## monoclinic BiLaRb2STe3 (space group Pm)
DFT (PBEsol) results
formation energy per atom: -1.09 eV per atom

## monoclinic ordered In0.5Al0.5P0.75Sb0.25 (space group Cm)
r2SCAN meta-GGA results
formation energy per atom: -0.44 eV per atom

## rhombohedral C2NbV2 (space group R-3m)
r2SCAN meta-GGA results
formation energy per atom: -0.62 eV per atom

## rhombohedral ordered Rb0.8Cs0.2H (space group R-3m)
r2SCAN meta-GGA results
formation energy per atom: -0.26 eV per atom

## Ba3SrCd2Sb4 (space group Cm)
SevenNet-0 (machine-learned potential) results
formation energy per atom: -0.90 eV per atom

## trigonal C5Si2Ta2Ti (space group P3m1)
PET-OMAD-S (machine-learned potential) results
formation energy per atom: -0.06 eV per atom

## orthorhombic Ir3Os (space group Cmmm)
RPA@r2SCAN results
formation energy per atom: 0.02 eV per atom

## cubic Mo2NbV (space group F-43m)
RPA@r2SCAN results
formation energy per atom: -0.08 eV per atom

## MgTlBi (space group F-43m)
TM results
formation energy per atom: -0.06 eV per atom

## tetragonal ordered ZnS0.25Se0.5Te0.25 (space group P-4m2)
WC results
remark: doubtful: it includes the strain energy of another functional's geometry
formation energy per atom: -0.62 eV per atom

## Sb2S2Se (space group R-3m)
rev-vdW-DF2 results
formation energy per atom: -0.30 eV per atom

## SrOsRuO6 (space group P312)
r2SCAN meta-GGA results
remark: doubtful
formation energy per atom: -1.62 eV per atom

## orthorhombic AuKS (space group Cmcm)
r2SCAN meta-GGA results
formation energy per atom: -0.89 eV per atom

## SnMoS2Se2 (space group P3m1)
rVV10 results
formation energy per atom: -0.36 eV per atom

## orthorhombic Al3La (space group Pmmn)
DFT (PBEsol) results
formation energy per atom: -0.39 eV per atom
experimental value: Al3La (P63/mmc): formation enthalpy -176 kJ/mol (powder, direct calorimetry)

## Ir5Tl (space group Cmmm)
HSE06 hybrid DFT results
formation energy per atom: 0.31 eV per atom

## orthorhombic Ag2InSb (space group Pmmm)
OFR2 results
remark: doubtful: it relaxed to a cell whose proportions differ from the given one's by over 8%
formation energy per atom: 0.13 eV per atom

## orthorhombic CoNi4Pd (space group Cmmm)
BLYP results
remark: doubtful: it includes the strain energy of another functional's geometry
formation energy per atom: 0.08 eV per atom

## Hf2CrN3 (space group Immm)
DFT-LDA results
remark: doubtful: it includes the strain energy of another functional's geometry
formation energy per atom: -1.65 eV per atom

## MgZn5S4Se2 (space group P3m1)
r2SCAN+rVV10 results
remark: doubtful: it includes the strain energy of another functional's geometry
formation energy per atom: -1.03 eV per atom

## monoclinic Al2AsIn3N2P2 (space group Cm)
HSE06 hybrid DFT results
formation energy per atom: -0.31 eV per atom

## LuInC3N6 (space group R3c)
PET-MAD-S 1.6 (machine-learned potential) results
formation energy per atom: -0.52 eV per atom

## triclinic O8WZr3 (space group P1)
DFT (PBEsol) results
formation energy per atom: -3.01 eV per atom

## tetragonal AlBaInTe4 (space group P4/nbm)
DFT (PBEsol) results
formation energy per atom: -0.81 eV per atom